formula; symmetry; system; observed; theory; remark; result
Ni3AgIn6; P3m1; -3.6% biaxial strain in the (11-20) plane, other dimensions held; -; DFT (PBE); -; N(E) within ~0.2 eV of EF 0.246 states/eV per atom
AuAlI4; R-3m, no. 166; -; -; r²SCAN+D3(BJ); -; N(E) within ~0.2 eV of EF 0.874 states/eV per atom
LuZrNbAl; Pmm2, no. 25; -; -; DFT (PBEsol); -; "N(E) within ~0.2 eV of EF 1.339 states/eV per atom; Fermi velocity averaged over the Fermi surface 2.531 10⁵ m/s"
Ni2SSe; P-6m2, no. 187; under an applied pressure of 4.5 GPa; -; DFT (PBE); -; "N(E) within ~0.2 eV of EF 0.601 states/eV per atom; Fermi velocity averaged over the Fermi surface 3.855 10⁵ m/s"
TiAl; Cmcm, no. 63; -; TiAl (P4/mmm): melting point 1452 °C; r2SCAN meta-GGA; -; "N(E) within ~0.2 eV of EF 0.714 states/eV per atom; Fermi velocity averaged over the Fermi surface 3.591 10⁵ m/s; m.p. 1532 K"
Co3PdSi4; R3, no. 146; -; -; DFT (PBE); -; N(E) within ~0.2 eV of EF 0.431 states/eV per atom
WMo; Cmmm, no. 65; (100) in-plane biaxial strain of -3%; -; RPBE; -; N(E) within ~0.2 eV of EF 0.545 states/eV per atom
Hg3Sb; Pmmm, no. 47; under an applied pressure of 4 GPa; -; DFT (PBEsol); -; "N(E) within ~0.2 eV of EF 0.421 states/eV per atom; Fermi velocity averaged over the Fermi surface 9.411 10⁵ m/s"
IrPtGeSi; Pm, no. 6; under biaxial strain of +3.6% in the (001) plane, other dimensions fixed; -; DFT (PBE); -; "N(E) within ~0.2 eV of EF 0.182 states/eV per atom; total energy per atom referenced to zero strain 47.79 meV/atom; average in-plane stress (tensile positive) 12.45 GPa"
full-Heusler Co2ZrGa; Fm-3m; -; -; AM05; -; "N(E) within ~0.2 eV of EF 0.566 states/eV per atom; Fermi velocity averaged over the Fermi surface 2.709 10⁵ m/s; spin polarisation in the vicinity of the Fermi level 44.60 %; highest spin moment of any atom 0.534 μB"
NaBi; P4/mmm; -; -; r²SCAN+SOC; -; "N(E) within ~0.2 eV of EF 0.316 states/eV per atom; isotropic shear modulus μ (Hill approximation) 12.25 GPa; modulus of elasticity (Hill average) 32.15 GPa; elastic tensor component C11 51.30 GPa; elastic tensor component C12 22.30 GPa; elastic tensor component C13 14.87 GPa"
W3Ag; P2/m; at 5 GPa; -; DFT (PBE); -; N(E) within ~0.2 eV of EF 0.644 states/eV per atom
MgBi; P-6m2, no. 187; under biaxial strain of +2% in the (0001) plane, other dimensions fixed; -; DFT (PBE); -; "N(E) within ~0.2 eV of EF 0.536 states/eV per atom; Fermi velocity averaged over the Fermi surface 9.779 10⁵ m/s"
4H-Cu; P63/mmc; -; -; DFT-LDA; -; "N(E) within ~0.2 eV of EF 0.297 states/eV per atom; Fermi velocity averaged over the Fermi surface 10.06 10⁵ m/s"
TiPdNi2Si4; Pm; -; -; DFT (PBE); -; N(E) within ~0.2 eV of EF 0.572 states/eV per atom
AgCu2Ni; F-43m; -; -; revPBE; -; "N(E) within ~0.2 eV of EF 0.479 states/eV per atom; Fermi velocity averaged over the Fermi surface 5.566 10⁵ m/s"
Fe2Co3PtNi2; Pmmm, no. 47; (001) in-plane biaxial strain of -3%; -; AM05; -; "N(E) within ~0.2 eV of EF 0.870 states/eV per atom; spin polarisation in the vicinity of the Fermi level -55.22 %; highest spin moment of any atom 2.667 μB"
Ba2InAsO6; P4/mmm, no. 123; -; -; DFT (PBEsol); -; N(E) within ~0.2 eV of EF 0.044 states/eV per atom
TiIrPd2Si4; Pm; +2% biaxial strain in the (001) plane, other dimensions held; -; DFT (PBE); -; N(E) within ~0.2 eV of EF 0.303 states/eV per atom
TaWGe2Si2; C2/m, no. 12; (010) in-plane biaxial strain of +2%; -; DFT (PBEsol); doubtful: the k-mesh, or the interpolation on it, may be too coarse; N(E) within ~0.2 eV of EF 0.279 states/eV per atom
La2MoN2O2; P-6m2, no. 187; under an applied pressure of 20 GPa; -; DFT (PBEsol); doubtful; "N(E) within ~0.2 eV of EF 0.356 states/eV per atom; spin polarisation in the vicinity of the Fermi level -11.91 %; highest spin moment of any atom 0.775 μB"
Cd2LaTaN4; I-4m2, no. 119; -; -; r2SCAN meta-GGA; -; N(E) within ~0.2 eV of EF 0.037 states/eV per atom
FeCoNi2B4; Pm; -3.6% uniaxial strain along [100]; -; DFT (PBE); -; "N(E) within ~0.2 eV of EF 0.403 states/eV per atom; total energy per atom referenced to zero strain 12.26 meV/atom; σ_uniaxial (tensile > 0) -14.15 GPa"
SrFe2ZrO6; R32, no. 155; -; -; DFT (PBE); -; "N(E) within ~0.2 eV of EF 0.455 states/eV per atom; spin polarisation in the vicinity of the Fermi level -66.12 %; highest spin moment of any atom 3.094 μB"
Fe; Fm-3m, no. 225; -; "Fe (Im-3m): shear modulus 81.2 GPa (polycrystal, 10 MHz pulse-echo); Fe (α, Im-3m): Young's modulus 200 GPa"; DFT (PBE); doubtful; "N(E) within ~0.2 eV of EF 1.695 states/eV per atom; Fermi velocity averaged over the Fermi surface 3.601 10⁵ m/s; isotropic shear modulus μ (Hill approximation) 138.8 GPa; modulus of elasticity (Hill average) 360.2 GPa; elastic tensor component C11 403.4 GPa; elastic tensor component C12 243.9 GPa"
Hf2Ti3N5; R-3m; -; -; DFT (PBE); -; N(E) within ~0.2 eV of EF 0.392 states/eV per atom
GaZn; P-6m2, no. 187; -; -; DFT (PBEsol); doubtful; "N(E) within ~0.2 eV of EF 0.410 states/eV per atom; Fermi velocity averaged over the Fermi surface 12.13 10⁵ m/s"
TaGe; P63/mmc, no. 194; -; -; DFT (PBE); -; "N(E) within ~0.2 eV of EF 0.841 states/eV per atom; Fermi velocity averaged over the Fermi surface 4.084 10⁵ m/s"
NiBi2; P31m, no. 157; -; -; WC; -; N(E) within ~0.2 eV of EF 0.430 states/eV per atom
Cr6Cu2CN; Fm-3m; +1.2% biaxial strain in the (111) plane; -; DFT-LDA; -; N(E) within ~0.2 eV of EF 1.359 states/eV per atom
PtPdTe2Se2; Pm, no. 6; -; -; DFT-LDA; -; N(E) within ~0.2 eV of EF 0.420 states/eV per atom
TiNbSi4; Amm2; on the lattice of TiVSi4; -; DFT (PBE); -; N(E) within ~0.2 eV of EF 0.364 states/eV per atom